Simulation summary

1. Ga6 Pt1 Sr1 in P4/mmm: hybrid DFT (HSE06) (remark: doubtful: it includes the strain energy of another functional's geometry) ΔHf -0.56 eV atom⁻¹
2. Ga2SeS in R3m, +2% biaxial strain in the (0001) plane, other dimensions held: rev-vdW-DF2 (remark: without LO-TO splitting) highest optical phonon frequency at Γ 314 cm-1; vs experimental value: unstrained GaSe0.5S0.5 (alloy, layered hexagonal, P63/mmc): highest zone-centre phonon 340 cm⁻¹ (Raman spectroscopy)
3. InNbO4 in P2/c, +1.6% uniaxial strain along [100], other dimensions held: DFT (PBEsol) hole conductivity effective mass (directional harmonic mean) 1.943 m0, energy relative to the unstrained structure 2.096 meV/atom, longitudinal stress in uniaxial tension (+) or compression (−) 3.982 GPa
4. CaPdGa in P21/c: rev-vdW-DF2 density of electronic states g(E) within roughly 0.4 eV on either side of the Fermi level 0.419 states/eV per atom